DFT results

| compound | space group | case | method | remark | result | experiment |
|---|---|---|---|---|---|---|
| RuNi2Al3 | P4/mmm | - | HSE12s | - | near-Fermi-level density of states (DOS, window half-width ≈ 0.2 eV) 0.221 states/eV per atom | - |
| Y₂Hf₂Ir₃ | R3̄m | - | WC | - | near-Fermi-level density of states (DOS, window half-width ≈ 0.2 eV) 0.402 states/eV per atom | - |
| α-Fe2O3 | R-3c | at 10 GPa | WC | doubtful: the result may owe much to the strain of another method's geometry | near-Fermi-level density of states (DOS, window half-width ≈ 0.2 eV) 0.787 states/eV per atom; degree of spin polarisation around E_F -99.86 %; max. atomic spin moment m_s 0.923 Bohr magnetons | Fe2O3 (α, corundum, R-3c) at ambient pressure: ordered moment = 5 μB (for Fe) |
| ZrTa₃ | Fm3̄m | on the lattice of TiTa3 | BEEF-vdW | - | near-Fermi-level density of states (DOS, window half-width ≈ 0.2 eV) 1.502 states/eV per atom; average Fermi velocity 4.845 10⁵ m/s; G_VRH 56.58 GPa; VRH Young's modulus 155.7 GPa; elastic stiffness coefficient c11 266.8 GPa; elastic stiffness coefficient c12 181.6 GPa | - |
| FePt₅ | C2/m | -1% biaxial strain in the (100) plane | PBEsol | - | near-Fermi-level density of states (DOS, window half-width ≈ 0.2 eV) 1.018 states/eV per atom; degree of spin polarisation around E_F -9.15 %; max. atomic spin moment m_s 3.117 Bohr magnetons; energy difference ΔE with respect to the unstrained lattice 2.912 meV per atom; average in-plane stress (tensile positive) -3.405 GPa | - |
| tantalum(IV) selenide | R3̄m | -0.8% biaxial strain in the (0001) plane | r²SCAN+D3(BJ) | - | near-Fermi-level density of states (DOS, window half-width ≈ 0.2 eV) 0.509 states/eV per atom; average Fermi velocity 5.240 10⁵ m/s; energy difference ΔE with respect to the unstrained lattice 1.463 meV per atom; average in-plane stress (tensile positive) -1.329 GPa | - |
| MgGa₂Te₄ | I422 | at 6 GPa | PBEsol | - | near-Fermi-level density of states (DOS, window half-width ≈ 0.2 eV) 0.108 states/eV per atom | - |
| uranium monoarsenide | P6₃/mmc | started as NiAs type | LDA | - | near-Fermi-level density of states (DOS, window half-width ≈ 0.2 eV) 2.322 states/eV per atom; average Fermi velocity 1.159 10⁵ m/s; degree of spin polarisation around E_F 62.65 %; G_VRH 44.81 GPa; VRH Young's modulus 115.8 GPa; max. atomic spin moment m_s 1.886 Bohr magnetons | UAs (Fm-3m): ordered moment = 2.2 μB (for U) |
| VTaMnGe | F4̄3m | on the lattice of VCrMnGe | LDA | - | near-Fermi-level density of states (DOS, window half-width ≈ 0.2 eV) 0.955 states/eV per atom; average Fermi velocity 3.047 10⁵ m/s; max. atomic spin moment m_s 0.000 Bohr magnetons | - |
| Ag₂AuSb₄ | C2/m | -0.5% biaxial strain in the (001) plane | HSE06 | - | near-Fermi-level density of states (DOS, window half-width ≈ 0.2 eV) 0.440 states/eV per atom | - |
| RuPt₆Ni | P4/mmm | - | MS0 | - | near-Fermi-level density of states (DOS, window half-width ≈ 0.2 eV) 1.114 states/eV per atom; degree of spin polarisation around E_F -5.15 %; max. atomic spin moment m_s 0.986 Bohr magnetons | - |
| B2 RhAl | Pm-3m | +1% biaxial strain in the (110) plane | PBEsol | - | near-Fermi-level density of states (DOS, window half-width ≈ 0.2 eV) 0.323 states/eV per atom; average Fermi velocity 5.121 10⁵ m/s; energy difference ΔE with respect to the unstrained lattice 2.881 meV per atom; average in-plane stress (tensile positive) 3.544 GPa | - |
| PtCu₃ | P4/nmm | -1.2% biaxial strain in the (001) plane | PBEsol | - | near-Fermi-level density of states (DOS, window half-width ≈ 0.2 eV) 0.521 states/eV per atom; average in-plane stress (tensile positive) -1.609 GPa | - |
| TaW3 | Immm | - | EV93 | - | near-Fermi-level density of states (DOS, window half-width ≈ 0.2 eV) 0.365 states/eV per atom; average Fermi velocity 7.452 10⁵ m/s | - |
| TaNbSe | P4mm | on the lattice of TaNbS | MS2 | - | near-Fermi-level density of states (DOS, window half-width ≈ 0.2 eV) 0.479 states/eV per atom | - |
| L21 TiCo₂Al | - | +3% uniaxial strain along [001] | r²SCAN | - | near-Fermi-level density of states (DOS, window half-width ≈ 0.2 eV) 0.308 states/eV per atom; average Fermi velocity 4.205 10⁵ m/s; degree of spin polarisation around E_F 98.34 %; max. atomic spin moment m_s 0.827 Bohr magnetons; energy difference ΔE with respect to the unstrained lattice 7.583 meV per atom; uniaxial stress (tension positive) 6.344 GPa | unstrained TiCo2Al (Fm-3m): ordered moment = 0.35 μB (for Co) |
| L12 TiPd₃ | Pm3̄m | - | BLYP | - | near-Fermi-level density of states (DOS, window half-width ≈ 0.2 eV) 0.780 states/eV per atom; average Fermi velocity 1.879 10⁵ m/s; G_VRH 71.00 GPa; VRH Young's modulus 184.7 GPa; elastic stiffness coefficient c11 226.0 GPa; elastic stiffness coefficient c12 118.5 GPa | - |
| PtPd₂Tl | P4/mmm | - | rMS-RPBEl | - | near-Fermi-level density of states (DOS, window half-width ≈ 0.2 eV) 0.881 states/eV per atom; average Fermi velocity 3.305 10⁵ m/s | - |
| Nb₅VCoCu | Pmm2 | - | PBEsol | - | near-Fermi-level density of states (DOS, window half-width ≈ 0.2 eV) 1.012 states/eV per atom | - |
| LaFeIrSi₂ | I4̄m2 | - | r²SCAN | - | near-Fermi-level density of states (DOS, window half-width ≈ 0.2 eV) 0.491 states/eV per atom | - |
| IrPt4Ni3 | I4/mmm | - | AM05 | - | near-Fermi-level density of states (DOS, window half-width ≈ 0.2 eV) 1.657 states/eV per atom; degree of spin polarisation around E_F -34.16 %; max. atomic spin moment m_s 0.527 Bohr magnetons | - |
| CaCoGe | P4/nmm | at 6 GPa | HISS | - | near-Fermi-level density of states (DOS, window half-width ≈ 0.2 eV) 0.311 states/eV per atom; G_VRH 62.96 GPa; VRH Young's modulus 156.3 GPa; elastic stiffness coefficient c11 226.1 GPa; elastic stiffness coefficient c12 44.22 GPa; elastic stiffness coefficient c13 60.95 GPa | - |
| V₂Pt₃Zn | P4/mmm | +1.6% biaxial strain in the (110) plane | PBEsol | - | near-Fermi-level density of states (DOS, window half-width ≈ 0.2 eV) 0.589 states/eV per atom; energy difference ΔE with respect to the unstrained lattice 6.112 meV per atom; average in-plane stress (tensile positive) 4.807 GPa | - |
| BaPt₂As | I4̄2d | - | HSE06 | doubtful | near-Fermi-level density of states (DOS, window half-width ≈ 0.2 eV) 0.220 states/eV per atom | - |